First-principles data

* tetragonal intermetallic AgTi4 in I4/mmm: PBEsol (remark: without LO-TO splitting) ω_max(Γ) 259 cm⁻¹
* tetragonal MnZn2CoSe4 (manganese zinc cobalt selenide) in P-42m, -0.75% uniaxial strain along [001]: PBEsol (remark: doubtful; without LO-TO splitting) ω_max(Γ) 283 cm⁻¹
* tetragonal intermetallic La2AuCu in P4/mmm: r2SCAN (remark: without LO-TO splitting) ω_max(Γ) 112 cm⁻¹
* trigonal C3Si2Ti in P3m1, -0.5% biaxial strain in the (10-10) plane: PBEsol (remark: without LO-TO splitting) ω_max(Γ) 826 cm⁻¹
* rhombohedral AlCLuO in R-3m: PBEsol (remark: without LO-TO splitting) ω_max(Γ) 751 cm⁻¹
* NbMo2Se2Te4 in P3m1: r2SCAN+rVV10 (remark: without LO-TO splitting) ω_max(Γ) 293 cm⁻¹
* tetragonal intermetallic Ta3Pd2 in I4/mmm, +2% biaxial strain in the (001) plane: PBEsol (remark: without LO-TO splitting) ω_max(Γ) 182 cm⁻¹
* monoclinic MoSSe in Cm, +2.25% biaxial strain in the (100) plane: r2SCAN+D3(BJ) (remark: without LO-TO splitting) ω_max(Γ) 429 cm⁻¹ [experiment: MoSSe (P3m1): highest zone-centre phonon = 442 cm⁻¹ (film, 1 layer, 10 K, Raman)]
* InGa2Sb3 in Cmc21: PET-MAD-S 1.6 (machine-learned potential) (remark: without LO-TO splitting) ω_max(Γ) 214 cm⁻¹
* monoclinic Ba2ReH7 (barium rhenium hydride) in Cm, +1.6% biaxial strain in the (001) plane, other dimensions held: r2SCAN (remark: without LO-TO splitting) ω_max(Γ) 1978 cm⁻¹
* tetragonal MgCuZn2Se4 (magnesium copper zinc selenide) in I-42m: r2SCAN (remark: without LO-TO splitting) ω_max(Γ) 282 cm⁻¹
* hexagonal Be3N2, +1.2% biaxial strain in the (0001) plane: PET-OMAD-S (machine-learned potential) (remark: without LO-TO splitting) ω_max(Γ) 1099 cm⁻¹
* orthorhombic MgNOY in Pmc2_1: BEEF-vdW (remark: without LO-TO splitting) ω_max(Γ) 521 cm⁻¹
* hexagonal GeSb4Te7, -0.75% uniaxial strain along [11-20]: rVV10 (remark: without LO-TO splitting) ω_max(Γ) 160 cm⁻¹
* tetragonal Mo2H (molybdenum hydride) in I4_1/amd: PET-MAD-S 1.6 (machine-learned potential) (remark: without LO-TO splitting) ω_max(Γ) 1084 cm⁻¹
* trigonal HgMg3Se2Te2 in P3m1: r2SCAN (remark: without LO-TO splitting) ω_max(Γ) 301 cm⁻¹
* ScPd2Cu in P4/mmm: PBEsol (remark: without LO-TO splitting) ω_max(Γ) 237 cm⁻¹
* rhombohedral Bi3SbSe6 in R3m: PET-OMAD-S+D3(BJ) (machine-learned potential) (remark: without LO-TO splitting) ω_max(Γ) 204 cm⁻¹
* monoclinic Sr4CdHgAs4 (strontium cadmium mercury arsenide) in Cm, +1% biaxial strain in the (001) plane, other dimensions held: r2SCAN (remark: without LO-TO splitting) ω_max(Γ) 170 cm⁻¹
* TaIr2Ni in P4/mmm: PBEsol (remark: without LO-TO splitting) ω_max(Γ) 218 cm⁻¹
* tetragonal SrAgSi3 (strontium silver silicide) in I4mm, +2.4% biaxial strain in the (110) plane: PBEsol (remark: without LO-TO splitting) ω_max(Γ) 343 cm⁻¹
* CsPbInCl6 in P312, -0.8% uniaxial strain along [11-20]: HSE06 (remark: without LO-TO splitting) ω_max(Γ) 262 cm⁻¹
* cubic intermetallic NbIr2Al in Fm-3m: LDA (remark: without LO-TO splitting) ω_max(Γ) 273 cm⁻¹
* trigonal Al5As3InSb3 in P3m1: PET-OMAD-S (machine-learned potential) (remark: without LO-TO splitting) ω_max(Γ) 353 cm⁻¹
* tetragonal intermetallic InAlSn2 in P4/mmm: PET-MAD-S 1.6 (machine-learned potential) (remark: without LO-TO splitting) ω_max(Γ) 198 cm⁻¹
* AgCu2Sn2 in P-6m2: LDA (remark: without LO-TO splitting) ω_max(Γ) 227 cm⁻¹
* rhombohedral F6RuSb in R-3: r2SCAN (remark: without LO-TO splitting) ω_max(Γ) 539 cm⁻¹
* CsZnTlF4 in I4mm, +2% uniaxial strain along [001]: PBEsol (remark: without LO-TO splitting) ω_max(Γ) 381 cm⁻¹
* rhombohedral LaAgO3 (lanthanum silver oxide) in R-3c: PBEsol (remark: without LO-TO splitting) ω_max(Γ) 564 cm⁻¹
* tetragonal intermetallic Ti2Sn in I4/mmm, +1.2% shear strain between [001] and [100]: HSE06 (remark: without LO-TO splitting) ω_max(Γ) 283 cm⁻¹
* chalcopyrite AgGaS2 in I-42d, +1.5% biaxial strain in the (110) plane: HSE06 (remark: without LO-TO splitting) ω_max(Γ) 355 cm⁻¹ [experiment: unstrained AgGaS2 (I-42d): highest zone-centre phonon = 368.3 cm⁻¹ (E(TO) mode)]
* monoclinic AlAs2Ga2InN2 in Pm: PET-OMat-S (machine-learned potential) (remark: without LO-TO splitting) ω_max(Γ) 557 cm⁻¹